Simulation summary

[DFT (PBEsol)] Cd₂SeTe [No. 156], under biaxial strain of +0.8% in the (0001) plane (remark: without LO-TO splitting): highest-frequency Γ mode without LO–TO splitting = 175 cm⁻¹
[DFT (PBEsol)] RbCaInP2 [P-4m2], +1.2% biaxial strain in the (001) plane (remark: without LO-TO splitting): highest-frequency Γ mode without LO–TO splitting = 314 cm⁻¹
[DFT (PBEsol)] cubic strontium difluoride (remark: without LO-TO splitting): highest-frequency Γ mode without LO–TO splitting = 283 cm⁻¹ [measured: highest zone-centre phonon 383 cm⁻¹ (fluorite, 300 K)]
[SevenNet-0 (machine-learned potential)] Hg₃SSe₂ [No. 119] (remark: without LO-TO splitting): highest-frequency Γ mode without LO–TO splitting = 211 cm⁻¹
[DFT (PBEsol)] Si₂GeSn [No. 156] (remark: without LO-TO splitting): highest-frequency Γ mode without LO–TO splitting = 430 cm⁻¹
[SevenNet-0 (machine-learned potential)] Sc3In2N5 [I4/mmm] (remark: without LO-TO splitting): highest-frequency Γ mode without LO–TO splitting = 527 cm⁻¹
[PET-OMAD-S (machine-learned potential)] zinc-blende ZnS [No. 216], uniaxially strained by -0.8% along [001] (remark: without LO-TO splitting): highest-frequency Γ mode without LO–TO splitting = 279 cm⁻¹ [measured: unstrained ZnS (F-43m): highest zone-centre phonon 278 cm⁻¹ (at 16 K, by Raman scattering)]
[PET-OMAD-S (machine-learned potential)] PbSnGe₂ [No. 25], under biaxial strain of -2.4% in the (100) plane (remark: without LO-TO splitting): highest-frequency Γ mode without LO–TO splitting = 225 cm⁻¹
[DFT-LDA] InBN2 [P-6m2] (remark: without LO-TO splitting): highest-frequency Γ mode without LO–TO splitting = 939 cm⁻¹
[DFT-LDA] skutterudite Ru₄CeP₁₂ (remark: without LO-TO splitting): highest-frequency Γ mode without LO–TO splitting = 438 cm⁻¹
[PET-OMat-S (machine-learned potential)] Ga6PAs5 [P3m1] (remark: without LO-TO splitting): highest-frequency Γ mode without LO–TO splitting = 344 cm⁻¹
[DFT (PBE)] GeSiO₄ [No. 65], lattice parameters set to HfSiO₄ values (remark: without LO-TO splitting): highest-frequency Γ mode without LO–TO splitting = 682 cm⁻¹
[GFN1-xTB (tight binding)] Mo₃S₄Se₂, 2D form (remark: without LO-TO splitting): highest-frequency Γ mode without LO–TO splitting = 390 cm⁻¹
[DFT (PBEsol)] alpha-zirconium [No. 194] (remark: without LO-TO splitting): highest-frequency Γ mode without LO–TO splitting = 159 cm⁻¹
[PET-OMat-S (machine-learned potential)] Ti4GeSi [P-6m2] (remark: without LO-TO splitting): highest-frequency Γ mode without LO–TO splitting = 339 cm⁻¹
[DFT (PBE)] CdPbSSe [No. 160] (remark: without LO-TO splitting): highest-frequency Γ mode without LO–TO splitting = 194 cm⁻¹